Simulation summary

Task: estimate the DFT (r2SCAN) result for the (211) surface plane of Co-Mn-Sn compound Co2MnSn [No. 216].
Answer: specific surface energy 1.18 J/m^2

Task: estimate the r²SCAN+DMFT at 600 K with a fixed double counting, paramagnetic result for orthorhombic Co2Si (double counting: fixed, kelvin: 600).
Answer: theoretical paramagnetic-phase band gap from dynamical mean-field theory 0.0 eV and largest long-lived local moment along one axis in paramagnetic DMFT 0.24 μ_B
Experimentally, Co2Si (Pnma) has a band gap of 0 eV (metallic, no gap).

Task: estimate the hybrid DFT (HSE06) result for cesium copper chloride (CsCu2Cl3) [No. 63].
Answer: theoretical minimum direct band gap 3.44 eV and bandgap calculated with spin–orbit coupling (SOC) 3.42 eV
In experiments on CsCu2Cl3 (Cmcm), the optical gap is 4.33 eV (film, 90 K, optical absorption).

Q: What does DFT (r2SCAN) give for the Hf-Fe compound Hf2Fe7 [No. 12]?
A: The mean atomic volume is 13.7 Å3/atom.